DFT results

HISS+SOC run on AgCuTl2Te4 (I-4) (remark: doubtful: the gap is so narrow that the bands may be crossed or inverted) finished: theoretical band gap = 0.1 eV
hybrid DFT (HSE06) run on famatinite Cu3SbS4 (I-42m), +0.8% biaxial strain in the (100) plane (remark: doubtful) finished: theoretical band gap = 0.8 eV [measured: unstrained Cu3SbS4 (famatinite, I-42m): band gap = 0.74 eV (298 K)]
DFT (r2SCAN) run on PbSnSSe (P2/m), -1.6% biaxial strain in the (010) plane finished: theoretical band gap = 0.0 eV
HISS run on BaMgGa (P4/nmm), on the lattice of BaMgSi finished: theoretical band gap = 0.0 eV
DFT (LDA) run on Ti2PtSi2 (C2/m) finished: theoretical band gap = 0.0 eV
M06 run on Cd₂HgSe₂Te (Cm) finished: theoretical band gap = 0.7 eV
rVV10 run on C15 NbCr₂ finished: theoretical band gap = 0.0 eV
HSE12s run on Cu₅Al (P-62m) finished: theoretical band gap = 0.0 eV
LDA+U run on ilmenite-type ZnGeO3 (R-3), -1.2% biaxial strain in the (0001) plane finished: theoretical band gap = 2.8 eV
B1WC run on ordered AlP₀.₆₂₅Sb₀.₃₇₅ (Pm), +2.25% biaxial strain in the (010) plane, other dimensions held finished: theoretical band gap = 1.2 eV
hybrid DFT (HSE06) run on Ir₂SbAsSe₂ (P2₁), -1.5% uniaxial strain along [001] finished: theoretical band gap = 1.7 eV
SCAN run on Cu₂Sn (Fm-3m) finished: theoretical band gap = 0.0 eV
hybrid DFT (HSE06) run on Zn₂GeSiSbP₃ (P1), on the lattice of Zn2SnSiSbP3 finished: theoretical band gap = 1.4 eV
revTPSS run on wurtzite AlN, -2.25% biaxial strain in the (11-20) plane finished: theoretical band gap = 4.2 eV [measured: unstrained AlN (wurtzite, P63mc): band gap = 6.2 eV (300 K, direct)]
hybrid DFT (HSE06) run on Mg₂Cd₄S₃Se₃ (P3m1), +2% biaxial strain in the (0001) plane finished: theoretical band gap = 2.1 eV
SCAN0 run on CsLi₂AsBr₆ (R-3) finished: theoretical band gap = 4.8 eV
r2SCAN+rVV10 run on H₂SO₄ (C2/c) finished: theoretical band gap = 7.0 eV
r2SCAN+rVV10 run on Cd₆Se₅Te (P3m1) finished: theoretical band gap = 0.5 eV
rSCAN run on Rb2LiScCl6 (Fm-3m) finished: theoretical band gap = 4.3 eV
DFT (PBEsol) run on YMgLa₂ (Fm-3m) finished: theoretical band gap = 0.0 eV
DFT (LDA) run on K₄CuP₂S₈ (P-1) finished: theoretical band gap = 0.2 eV
DFT (LDA) run on ZnPbP₂ (P-4m2) finished: theoretical band gap = 0.0 eV
r2SCANh run on SiTe₂ (I-42d), -1.6% uniaxial strain along [001] finished: theoretical band gap = 1.8 eV
r2SCAN+D3(BJ)-ATM run on Li₂GaRhO₄ (P2/m) finished: theoretical band gap = 1.9 eV
DFT (PBEsol) run on Mo2CSi (P63/mmc), on the lattice of Ti2CSi finished: theoretical band gap = 0.0 eV
evGW0@r2SCAN run on K₂Na₂HfTe₄ (C222) finished: theoretical band gap = 3.8 eV
OFR2 run on ordered Si₁.₅Ge₀.₅C₃ (Cm), -1.5% biaxial strain in the (100) plane finished: theoretical band gap = 0.8 eV
WC run on BeHgS₂ (P-4m2) finished: theoretical band gap = 1.0 eV
hybrid DFT (HSE06) run on ordered Sn₂.₅Ge₀.₅C₂ (Imm2) finished: theoretical band gap = 0.0 eV
hybrid DFT (HSE06) run on Sc₂In₂AlN₅ (R3m) finished: theoretical band gap = 3.0 eV
hybrid DFT (HSE06) run on Bi₄Al₃GaO₁₂ (P-1), on the lattice of Y4Al3GaO12 finished: theoretical band gap = 3.8 eV
DFT (r2SCAN) run on ZrN (P-62m), on the lattice of ZrO finished: theoretical band gap = 0.0 eV [measured: unstrained ZrN (Fm-3m): band gap = 0 eV (a metal, no gap)]